When B3 ZnO (-3% biaxial strain parallel to (110)) is calculated with DFT-LDA, the softest optical mode frequency at q = 0 (negative if unstable) is 428.0 1/cm.
We ran rev-vdW-DF2 on MoPdGe (P4/nmm) and found that its E$_{form}$ is -0.06 eV per atom.
We ran PET-OMAD-S (machine-learned potential) on YRh$_3$C (Pm$\bar{3}$m) ([111] axis strained uniaxially by +1.5%) and found that its softest optical mode frequency at q = 0 (negative if unstable) is 126.2 1/cm.
When Al$_3$B$_3$N$_4$As$_2$ (P3m1) (at 1.5 GPa) is calculated with r2SCAN+D3(BJ), the volume change is -3.777 %.
When AuGa$_2$ (P$\bar{3}$m1) is calculated with r2SCAN meta-GGA, the near-Fermi-level density of states (DOS, window half-width ≈ 0.2 eV) is 0.332 states/eV per atom, the polycrystalline shear modulus in the Voigt-Reuss-Hill approximation is 20.04 GPa, the isotropic Young's modulus in the Voigt–Reuss–Hill (VRH) scheme is 54.85 GPa, the stiffness matrix element C11 is 73.77 GPa, the stiffness matrix element C12 is 51.35 GPa and the stiffness matrix element C13 is 81.68 GPa.
We ran GGA-PBEsol on BiRuO$_3$ (R3c) ([0001] axis strained uniaxially by -1.5%) and found that its average lateral strain is 0.364 %.
Measurements on unstrained MoTe2 (2H, P63/mmc) find a band gap of 1.0 eV. When 2H-MoTe2 (P63/mmc) (+0.75% biaxial strain in the (0001) plane) is calculated with HSE06@PBE, the calculated electronic band gap is 1.06 eV.
In experiments on BiAlO3 (R3c), the density is 8.201 g/cm³ (perovskite, from unit-cell volume) and a = 5.375, c = 13.393 Å (trigonal). We ran GGA-PBEsol on rhombohedral BiAlO$_3$ (R3c) and found that its mass per unit volume is 8.595 g/cc, its average nearest-neighbour interatomic distance is 1.977 Å, its lattice constant a is 5.360 Å, its c-axis lattice parameter is 13.23 Å and its average of the 6 shortest interatomic distances from the Al site is 1.921 Å.
We ran GGA-PBE on Hf$_2$Ti$_3$N$_5$ (R$\bar{3}$m) (+2% biaxial strain parallel to (0001)) and found that its lattice constant a is 3.171 Å, its c-axis lattice parameter is 37.03 Å, its mass per unit volume is 8.813 g/cc, its average nearest-neighbour interatomic distance is 2.197 Å, its minimum distance from N to its nearest neighbors is 2.149 Å and its d$_{max}$ from N to its first coordination shell is 2.234 Å.
When TiNiGeSi (Pmn2$_1$) is calculated with GGA-PBEsol, the atomic volume is 13.4 Å3/atom.
Experiment gives NbN (P-6m2) a volume of 10.44 Å³/atom (diffraction). We ran GGA-PBE on WC-type NbN (P$\bar{6}$m2) and found that its atomic volume is 10.9 Å3/atom.
When HfZrNb$_2$O$_8$ (Pm) is calculated with GGA-PBE (remark: doubtful), the near-Fermi-level density of states (DOS, window half-width ≈ 0.4 eV) is 0.448 states/eV per atom.
In experiments on unstrained Cu3SbSe4 (I-42m), the volume is 22.59 Å³/atom (diffraction). When famatinite-type Cu$_3$SbSe$_4$ (+1% biaxial strain parallel to (001)) is calculated with GGA-PBE, the atomic volume is 24.4 Å3/atom.
We ran PBE+D3(BJ) on Sb$_2$SeTe$_2$ (R3m) ([1$\bar{1}$00] axis strained uniaxially by +1%) (remark: doubtful) and found that its c-axis lattice parameter is 28.97 Å.
When Ba$_2$CuS$_3$ (P$\bar{6}$) is calculated with GGA-PBE, the E$_{form}$ is -1.10 eV per atom.
When NbW3Mo2 (Amm2) (+2.25% uniaxial strain along [010], other dimensions held) is calculated with rSCAN (remark: doubtful: the k-mesh, or the interpolation on it, may be too coarse), the near-Fermi-level density of states (DOS, window half-width ≈ 0.2 eV) is 0.422 states/eV per atom.